DFT results

Within HSE06, α-MnS is found to have a calculated direct band gap of 3.46 eV.
MgZn4O5 (C2/m) was studied in HSE06, where its calculated direct band gap equals 3.59 eV, its mass per unit volume equals 6.28 g/cc and its energy above the convex hull of competing phases equals 104 meV per atom. Experiment gives Zn0.8Mg0.2O (alloy, Fm-3m) a smallest direct gap of 4.73 eV (film, abstract says band gap).
Ag₂FeI₄ (I4̄2m) was studied in HSE06, where its calculated direct band gap equals 2.96 eV.
Within HSE06, Mg₂ZnS₃ (Cc) is found to have a calculated direct band gap of 4.10 eV.
InAsTe3 (P21/m) was studied in HSE06, where its calculated direct band gap equals 0.48 eV.
Zn₂SiSe₄ (I4̄) was studied in HSE06, where its calculated direct band gap equals 2.82 eV.
CaTe₂O₅ (P2₁/c) was studied in HSE06, where its calculated direct band gap equals 4.82 eV and its calculated SOC-corrected band gap equals 4.70 eV.
RaCaF₄ (Cmc2₁) was studied in HSE06, where its calculated direct band gap equals 8.29 eV.
Within HSE06, GdAuTe₂ (P4̄2₁m) is found to have a calculated direct band gap of 0.87 eV and a calculated SOC-corrected band gap of 0.70 eV.
Within HSE06, Eu₂AsI (R3̄m) is found to have a calculated direct band gap of 1.13 eV.
Within HSE06, MgCd₂S₃ (Cmc2₁) is found to have a calculated direct band gap of 2.93 eV, a calculated SOC-corrected band gap of 2.91 eV, a mass per unit volume of 3.90 g/cc and an energy above the convex hull of competing phases of 5 meV per atom.
Within HSE06, Cu2ZnGeTeS3 (P1) is found to have a calculated direct band gap of 1.52 eV.
Within HSE06, Mg2GaSbN4 (Pmn21) is found to have a calculated direct band gap of 2.64 eV.
ordered Ga₀.₅Al₀.₅N (P3m1) was studied in HSE06, where its calculated direct band gap equals 4.20 eV and its calculated SOC-corrected band gap equals 4.19 eV.
Within r2SCANh, pabstite (BaSnSi₃O₉) is found to have a calculated direct band gap of 5.83 eV, a mass per unit volume of 4.14 g/cc and an energy above the convex hull of competing phases of -30 meV per atom.
Ba₃ZnON₂ (P4/mmm) was studied in r2SCAN, where its calculated direct band gap equals 0.66 eV.
Within HSE06, Na₂Zn₂Se₃ (C2/c) is found to have a calculated direct band gap of 2.55 eV, a calculated SOC-corrected band gap of 2.47 eV, a mass per unit volume of 4.14 g/cc and an energy above the convex hull of competing phases of 1 meV per atom.
Within HSE06, MgSnAsP (I2₁2₁2₁) is found to have a calculated direct band gap of 1.72 eV.
Within HSE06, monoclinic Ga2S3 (Cc) is found to have a calculated direct band gap of 2.92 eV, a mass per unit volume of 3.51 g/cc and an energy above the convex hull of competing phases of -27 meV per atom. As measured, it has a band gap of 3.2 eV and a density of 3.77 g/cm³ (monoclinic, wurtzite superstructure).
zircon-type ScVO₄ was studied in HSE06, where its calculated direct band gap equals 4.17 eV. Experimentally, it has an optical gap of 3.49 eV (77 K, lowest band of the luminescence excitation spectrum).
Within HSE06, Ca3SbBO3 (P63/mmc) is found to have a calculated direct band gap of 3.24 eV.
CdI2-type ZrSe₂ was studied in HSE06, where its calculated direct band gap equals 1.77 eV. When it is measured, the smallest direct gap is 1.61 eV.
Cs₂SnTe₂Se (C2/m) was studied in r2SCAN+rVV10, where its calculated direct band gap equals 1.74 eV.
Within HSE06, Lu₂HgO₄ (C2/m) is found to have a calculated direct band gap of 3.60 eV and a calculated SOC-corrected band gap of 3.56 eV.
Mg₂HgTe₃ (Cc) was studied in HSE06, where its calculated direct band gap equals 2.02 eV, its mass per unit volume equals 5.10 g/cc and its energy above the convex hull of competing phases equals 9 meV per atom.
Within r2SCANh, WO₃ (P4/nmm) is found to have a calculated direct band gap of 1.64 eV, a mass per unit volume of 6.96 g/cc and an energy above the convex hull of competing phases of 11 meV per atom. When WO3 (P21/c) is measured, the smallest direct gap is 3.5 eV (direct optical gap, photoelectrochemical) and the density is 7.16 g/cm³ (specific gravity).
Within HSE06, Cd₂Sn₂AsP₃ (C2) is found to have a calculated direct band gap of 0.97 eV and a calculated SOC-corrected band gap of 0.94 eV.
TlAgSe (Pnma) was studied in HSE06+D3, where its calculated direct band gap equals 1.15 eV, its mass per unit volume equals 9.33 g/cc and its energy above the convex hull of competing phases equals -22 meV per atom. Experimentally, it has a density of 8.93 g/cm³ (TiNiSi type, X-ray diffraction).
RbAg₂AsS₄ (I4̄2m) was studied in HSE06, where its calculated direct band gap equals 2.49 eV, its calculated SOC-corrected band gap equals 1.88 eV, its mass per unit volume equals 4.19 g/cc and its energy above the convex hull of competing phases equals -7 meV per atom.
Within HSE06, CrO(PO₄) (Pnma) is found to have a calculated direct band gap of 3.18 eV.
Cu₂ZnGeTe₂S₂ (C2) was studied in HSE06, where its calculated direct band gap equals 1.06 eV and its calculated SOC-corrected band gap equals 0.96 eV.
Sr(SCN)2 (C2/c) was studied in HSE06, where its calculated direct band gap equals 5.05 eV and its calculated SOC-corrected band gap equals 5.00 eV.